| Compound | Space group | Case | Functional | Result | measured |
|---|---|---|---|---|---|
| monoclinic Zr2P4O11F6 | C2/m | - | r2SCAN+rVV10 | elastic shear modulus 21 GPa; E 50 GPa | - |
| triclinic Ni2MnGeO6 | P-1 | - | r2SCAN+U | computed E_gap 0.85 eV | - |
| cubic Ti6IrCu intermetallic | Fm-3m | nonmagnetic calculation | r2SCAN meta-GGA | average volume per atom 15.7 A^3/atom | - |
| tetragonal AlTiTaO6 (aluminum titanium tantalum oxide) | P42nm | - | r2SCAN meta-GGA | average volume per atom 10.3 A^3/atom | - |
| cubic Ni2FeGa intermetallic | Fm-3m | double counting: fixed, bands: r2scan, kelvin: 600 | r2SCAN+DMFT at 600 K with a fixed double counting | magnetic-ion PDOS normalized to the total DOS at the poorer DMFT gap edge (0 when the gap is absent or determined by a wide band) 0.00 %; average long-lived magnetic moment of the Fe atoms from DMFT 2.48 Bohr magnetons | - |
| orthorhombic ScGa3O6 (scandium gallium oxide) | Pna21 | - | r2SCAN meta-GGA | crystallographic density Dx 5.41 g/cc; decomposition energy ΔEd (compound minus competing phases) 23 meV per atom; atomisation energy per atom 5.47 eV per atom | - |
| triclinic BiAlSe2F4 | P1 | - | r2SCAN+rVV10 | crystallographic density Dx 5.27 g/cc; decomposition energy ΔEd (compound minus competing phases) 81 meV per atom; atomisation energy per atom 4.31 eV per atom | - |
| tetragonal RaTl2GePo4 | P-421c | - | r2SCAN meta-GGA | K0 21 GPa | - |
| cubic V2O5 (vanadium oxide) | F-43m | - | r2SCAN+rVV10 | average volume per atom 13.4 A^3/atom | V2O5 (Pmmn): volume = 12.80 Å³/atom (292 K, diffraction) |
| orthorhombic BeH2 (beryllium hydride) | Pnma | - | HSE06 hybrid DFT | computed minimum direct energy gap 7.16 eV | - |
| FeGe2 | Fm-3m | - | r2SCAN meta-GGA | elastic shear modulus 26 GPa; E 71 GPa | - |
| trigonal HgNiSe2 (mercury nickel selenide) | P-3m1 | - | r2SCAN+rVV10 | crystallographic density Dx 8.68 g/cc; decomposition energy ΔEd (compound minus competing phases) 148 meV per atom; atomisation energy per atom 2.94 eV per atom; density of states at the Fermi level 0.64 per eV per atom | - |